Crystal & Space group & Case & Theory & Remark & Result & measured \\
\hline
orthorhombic Hg$_{2}$CdS$_{3}$ & Cmc2$_{1}$, orthorhombic & - & MACE-MPA-0+D3(BJ) (machine-learned potential) & - & bulk modulus 55 GPa & - \\
BaSr3In4N4 & I4mm & - & AM05 & doubtful: it includes the strain energy of another functional's geometry & energy of mixing from SrInN and BaInN in the P4/nmm structure 13.51 meV/atom & - \\
triclinic Tl$_{2}$MgCaBr$_{3}$Cl$_{3}$ & P1, triclinic & - & DFT-PBEsol & doubtful: the cells may differ in a second way, such as a distortion that only some of them made, so their differences needn't come from the stated change & volume 28.2 Å³ per atom & - \\
YAlO3 & Imma & - & DFT-PBEsol & - & transverse speed of sound in a polycrystal 4.379 km/s; elastic Debye temperature 672.4 K & YAlO3 (perovskite structure, Pnma): transverse speed of sound 4.57 km/s (polycrystal) \\
Y2C electride & R-3m & - & MS-B86bl & - & density of states within about 0.4 eV of the Fermi level 0.714 states/eV per atom & - \\
monoclinic Pb$_{3}$S$_{2}$Br$_{2}$ & C2/m, monoclinic & - & DFT (LDA) & - & volume 29.5 Å³ per atom & - \\
orthorhombic PdFrO$_{2}$ & Cmcm, orthorhombic & - & BEEF-vdW & doubtful: it includes the strain energy of another functional's geometry & formation energy -0.85 eV per atom & - \\
Fe3CoNi2 & Pmmm & - & DFT-PBEsol & - & longitudinal speed of sound in a polycrystal 5.965 km/s; transverse speed of sound in a polycrystal 3.133 km/s; elastic Debye temperature 472.4 K & - \\
rhombohedral Al$_{2}$In$_{5}$P$_{4}$As$_{3}$ & R3m, rhombohedral & - & hybrid DFT (HSE06) & - & calculated smallest direct gap 1.261 eV; hole mass (harmonic mean over directions) 0.211 m_e & - \\
orthorhombic Hg$_{2}$Li$_{2}$RbCsSe$_{4}$ & Cmm2, orthorhombic & - & PET-MAD-S 1.6 (machine-learned potential) & - & formation energy -1.03 eV per atom & - \\
trigonal Sr$_{2}$SeH$_{2}$ & P$\bar{3}$m1, trigonal & - & optB88-vdW & - & volume 22.6 Å³ per atom & - \\
SiSbTe3 & P21/m & - & r2SCAN+rVV10 & - & calculated band gap 0.00 eV & SiSbTe3 (R-3): band gap 0.6 eV (powder, optical absorption edge) \\
tetragonal MoWV$_{2}$Ta$_{2}$ & P4mm, tetragonal & - & PBEsol+SOC & - & density of states within about 0.2 eV of the Fermi level 1.061 states/eV per atom & - \\
rhombohedral In$_3$GaAlSb$_5$ & R3m & [0001]–[1$\bar{1}$00] shear strain: +3% & DFT (r2SCAN) & - & lowest optical phonon at the zone centre (negative if imaginary) 27.79 cm⁻¹ & - \\
hexagonal InZrHf & P6$_{3}$/mmc, hexagonal & - & hybrid DFT (HSE06) & - & volume 22.0 Å³ per atom & - \\
cubic Cu$_{5}$Nb & F$\bar{4}$3m, cubic & - & DFT (LDA) & - & density of states within about 0.2 eV of the Fermi level 0.463 states/eV per atom & - \\